First-principles data

When Mg₈SeSTe₆ in No. 6 ([010] axis strained uniaxially by +2%) is calculated with PET-MAD-S 1.6+D3(BJ) (machine-learned potential), the softest optical mode frequency at q = 0 (negative if unstable) is 43.36 cm-1.

When Pb₂VO₄ in No. 139 (at the lattice parameters of Ba₂VO₄) is calculated with DFT-HSE06, the net magnetic moment μ is 0.14 μB per atom.

When HgMg₃TeSe₃ in No. 38 is calculated with DFT-PBEsol, the E_form is -0.88 eV/atom.

We ran rev-vdW-DF2 on cinnabar (HgS) in P3221 (+0.75% uniaxial strain along [0001]) and found that its V/N is 24.3 A^3/atom. Experimentally, unstrained HgS (P3221) has a volume of 23.55 Å³/atom (diffraction).

We ran MS1 on Dy₂CuAu in No. 225 and found that its V/N is 21.9 A^3/atom.

We ran vdW-DF-C09 on TiIrRhCu in Pmmm and found that its calculated E_g is 0.00 eV.

We ran rVV10 on Ti₂VZn in No. 123 and found that its density of states within about 0.2 eV of the Fermi energy is 1.486 states/eV per atom and its Fermi-surface average of v_F is 2.362 10⁵ m/s.

When InScO₂ in No. 12 is calculated with HISS, the density of states within about 0.4 eV of the Fermi energy is 0.231 states/eV per atom.

We ran DFT-PBEsol on Zn₂Cd₂Se₂TeS in No. 1 and found that its calculated direct band gap is 0.804 eV.

When Zr₂VIn in No. 123 (at the lattice parameters of Zr₂TaIn) is calculated with DFT-PBEsol, the density of states within about 0.2 eV of the Fermi energy is 1.114 states/eV per atom, the Fermi-surface average of v_F is 2.303 10⁵ m/s, the spin polarization near the Fermi level is -35.33 %, the largest local spin magnetic moment μ_spin is 0.969 μ_B, the directionally averaged bare plasma frequency is 3.038 eV and the free-carrier plasma energy in the ab plane is 3.338 eV.

When PdPtGe2 in Pmn21 is calculated with DFT-HSE06, the K_0 is 151 GPa.

When zinc-blende CdTe in F-43m is calculated with r²SCAN-L, the V/N is 35.6 A^3/atom. As measured, it has a volume of 34.01 Å³/atom (diffraction).